Compound; Symmetry; System; Theory; Calculated direct band gap [eV]; experiment
BiInCs₂F₆; #225; -; PBE0; 2.938; -
zinc(II) oxide; #136; -; r2SCAN+D3(BJ)-ATM; 1.219; ZnO (wurtzite, P63mc): band gap = 3.4 eV (300 K)
ordered WS₁.₅Te₀.₅; #156; -; GW (G0W0 from PBE); 1.419; -
ordered Sn₀.₅Ge₀.₅O; #36; under an applied pressure of 1 GPa; GLLB-SC; 3.188; -
Cs2SiSe4; C2/m; -; PBE+D3(BJ); 1.930; -
KCO₂; #55; +1.5% shear, axes [010] and [001]; PBEsol; 2.714; -
CaAu2ZrS4; Pc; -; HSE06; 2.141; -
Na₃SbO₃; #217; -; PBEsol; 3.065; -
Sr₂OCl₂; #65; -; HSE06@PBE; 5.444; -
NaSb; #14; -; PBE; 0.586; band gap = 0.82 eV
Ti₂HfBa₃O₉; #38; -; r2SCAN; 2.700; -
NbTaLi₂O₆; #146; +2.4% strain along [1-100], no Poisson relaxation; PBEsol; 3.398; -
WTe2; -; sheet; PBEsol; 1.205; -
Al₃InB₄N₈; #25; -; HSE06@PBE; 1.748; -
ordered Sn₀.₇₅Ge₀.₂₅O₂; #71; [010] axis strained uniaxially by -1.5%; PBE+D3(BJ); 0.696; -
ordered Ga₀.₅Al₁.₅O₃; #148; +2% equibiaxial strain in (0001); WC; 4.442; Ga0.5Al1.5O3 (alloy, R-3c): band gap = 7.88 eV (film, XPS energy-loss onset)
GaCuMg₄O₆; #10; -; HSE03; 2.042; -
ordered In₀.₂₅Ga₀.₇₅S; #156; -; GW (G0W0 from PBE); 2.246; -
LN; #12; [010] axis strained uniaxially by +1.6%; HSE06@PBE; 5.721; unstrained LiNbO3 (R3c): smallest direct gap = 3.9 eV (single crystal, 298 K, direct transition)
zinc-blende gallium(III) nitride; #216; -2.4% equibiaxial strain in (001); GW (G0W0 from PBE); 3.029; unstrained GaN (cubic, F-43m): band gap = 3.3 eV
BiSc₃O₆; #146; [0001] axis strained uniaxially by +1.5%; GW (G0W0 from PBE); 4.182; -
ordered CdSe₀.₄Te₀.₆; #119; +1.2% shear, axes [110] and [001]; HSE06; 1.420; -
demicheleite-(Cl) (bismuth sulfide chloride); -; [010] axis strained uniaxially by -4.5%; r2SCAN+rVV10; 2.389; unstrained BiSCl (Pnma): band gap = 1.89 eV (experimental value quoted from Springer Materials)
Ge3Si3N8; Pm; at 6 GPa; PBE0; 5.926; -
magnesia; -; -1.2% equibiaxial strain in (001); GW (G0W0 from PBEsol); 7.071; unstrained MgO (Fm-3m): band gap = 7.77 eV (reflectance)
tetragonal zirconium oxide; -; +2% strain along [001], no Poisson relaxation; GW (G0W0 from PBE); 5.702; ZrO2 (tetragonal, P42/nmc): smallest direct gap = 5.87 eV (film, nanostructure, 5 nm layers in Al2O3 nanolaminate, Al2O3 absorption subtracted, optical transmission and reflection)
Al₃Sc₃YN₇; #160; +3.6% equibiaxial strain in (0001); SCAN; 2.069; -
39R-silicon carbide; -; -1.5% equibiaxial strain in (11-20); SCAN; 3.341; unstrained SiC (3C, F-43m): smallest direct gap = 5.8 eV (X5v-X1c critical point transition, assigned with band calculation, reflectivity)
TiSr₂N₂Br₂; #139; [001] axis strained uniaxially by -1.6%; PBE; 0.442; -
Mo4S4SeTe3; Pm; +1% biaxial strain in the (001) plane, other dimensions held; r2SCAN; 1.092; -
β-germanium(IV) bromide; -; under an applied pressure of 1 GPa; rev-vdW-DF2; 2.614; -
ZnMg₆Se₇; #166; -; PBEsol; 1.347; -